When the (02-21) surface of WTeO6 in R-3 is calculated with r²SCAN+rVV10 (remark: about 1.3 eV less on a face of like energy), the semi-local DFT ionization potential (IP) is 8.52 eV and the electron affinity at the semilocal level is 6.00 eV.
When tungstic oxide in Cc is calculated with DFT (r2SCAN), the cell volume per atom is 16.9 Å3/atom. When WO3 (P21/c) is measured, the volume is 13.24 Å³/atom (diffraction).
When the lanthanum germanide La5Ge3 in C2/m is calculated with DFT (r2SCAN) (remark: the magnetic order is undecided), the magnetic moment is 0.00 μB per atom.
We ran DFT (r2SCAN) on Zr2NbC3 in Immm and found that its incompressibility is 258 GPa.
When a (01-11) slab of calcium neodymium vanadium oxide Ca4NdV3O13 in P-3 (on: anion) is calculated with r²SCAN+U, the energy of adsorption Ead of H bound to an anion is -0.83 eV.
When CrOF in Pmmn is calculated with r²SCAN+U+rVV10, the exfoliation energy (E_exf) is 26.7 meV/Å².
When the thulium titanium carbide TmTi31C32 in C2/m is calculated with DFT (r2SCAN), the density of states at the Fermi level is 0.124 per eV per atom.
When Mn2Fe3Zn intermetallic in P4/mmm is calculated with DFT (r2SCAN) (remark: the magnetic order is undecided), the max. atomic moment is 3.55 μB, the magnetization is 0.00 T, the modulus of the electron spin polarization P(EF) is 0.00 % and the energy change from FM to the most stable non-FM ordering is 0.0 meV per magnetic atom.
We ran DFT (r2SCAN) on Na2Ba3Ca5B6N12 in P2/m and found that its heat of formation is -1.27 eV/atom.
When the lithium calcium arsenide LiCaAs in P-62m is calculated with r²SCAN+rVV10, the magnetic moment is 0.00 μB per atom.
When the yttrium copper selenide YCuSe2 in Pnma is calculated with DFT (r2SCAN), the high-frequency dielectric constant ε∞ (r2SCAN) is 8.04.
When the calcium magnesium zinc nitride CaMg4ZnN4 in P-31m is calculated with hybrid DFT (HSE06), the calculated smallest direct band-gap energy Eg,dir is 2.71 eV.
When the aluminum hafnium telluride AlHfTe in P4/nmm is calculated with DFT (r2SCAN), the incompressibility is 91 GPa.
We ran NEVPT2 on Ag2CdGeS4 in Pna2_1 and found that its Co²⁺ ⁴T_1(F) absorption band energy is 0.82 eV and its d–d excitation energy to the ⁴T_1(P) state of Co(II) is 2.35 eV.
We ran r²SCAN+rVV10 on the rhodium titanium telluride Rh4Ti3Te4 in I-42m and found that its G is 46 GPa and its Young's modulus of elasticity is 124 GPa.
We ran DFT (r2SCAN) on Zr32O9N27(2-1-11) surface in P31m and found that its r²SCAN ΔE_ads(H) is -0.75 eV.
When rock-salt BaO in Fm-3m is calculated with SCAN, the density is 6.00 g/cm³. In experiments on it, the density is 5.992 g/cm³ (rock salt, 298 K, X-ray density).
We ran optB86b-vdW on β-tin(II) selenide and found that its density is 6.18 g/cm³ and its energy relative to the most stable decomposition products is -82 meV atom⁻¹. As measured, SnSe (Pnma) has a density of 6.2 g/cm³.
We ran DFT (r2SCAN) on the holmium nickel silicide HoNiSi2 in Cmcm (remark: 4f moments left out) and found that its magnetic moment is 0.00 μB per atom.
When a neutral O vacancy in CaFe4(AsO4)2(SO4)4 in P-1 (O-rich) is calculated with r²SCAN+rVV10, the E_f is 2.20 eV.
When a (001) slab of Ta4Rh7Pt9 intermetallic in P4/mmm is calculated with DFT (r2SCAN), the γ_surf is 1.88 J/m².
When the magnesium hafnium nitride MgHf3N4 in I4/mmm is calculated with RPBE, the ΔE_H (RPBE) is -0.50 eV.
When KAlO2 in R-3m is calculated with DFT (r2SCAN) (remark: with most of the surface rearranged), the weighted surface energy γ̄ (Wulff shape) is 0.36 J/m², the percentage area of the main crystallographic form in the equilibrium habit is 65 %, the Wulff shape flatness is 1, the elongation of the equilibrium crystal shape is 1.92, the Wulff shape sphericity Ψ is 0.85 and the E_f of a 5 nm nanoparticle is -2.563 eV/atom.
We ran r²SCAN+rVV10 on the tungsten molybdenum telluride WMo3Te8 in P6_3/mmc and found that its incompressibility is 40 GPa.
We ran DFT (r2SCAN) on SnGe7Si2 in P21 and found that its heat of formation is 0.04 eV/atom.
We ran DFT (r2SCAN) on a (101) slab of lanthanum silver tantalum oxide LaAgTa2O7 in P4_122 and found that its γ_surf is 1.37 J/m².
When MoRe7Al4 in P4mm is calculated with DFT (r2SCAN), the incompressibility is 265 GPa.
We ran DFT (r2SCAN) on Cs2Zn3Te2S2 in Ima2 and found that its heat of formation is -0.99 eV/atom.
We ran hybrid DFT (HSE06) on the lanthanum yttrium aluminum oxide La3Y2Al3O12 in Ia-3d and found that its cell volume per atom is 13.6 Å3/atom.
When lanthanum scandium oxide in R3c is calculated with hybrid DFT (HSE06), the calculated smallest direct band-gap energy Eg,dir is 5.98 eV and the density is 5.78 g/cm³. In the lab, LaScO3 (Pnma) shows a band gap of 6.0 eV (onset of optical conductivity). In the lab, LaScO3 (perovskite, Pnma) shows a density of 5.786 g/cm³ (from unit-cell volume).
We ran DFT (r2SCAN) on Sc8ThGe2S8 in C2 and found that its density is 4.30 g/cm³, its energy relative to the most stable decomposition products is 37 meV atom⁻¹, its cohesion energy is 5.56 eV/atom and its density of states at the Fermi level is 0.36 per eV per atom.
We ran r²SCAN+rVV10 on (SF6)(F2) in C2/c and found that its calculated VBM–CBM gap is 3.84 eV.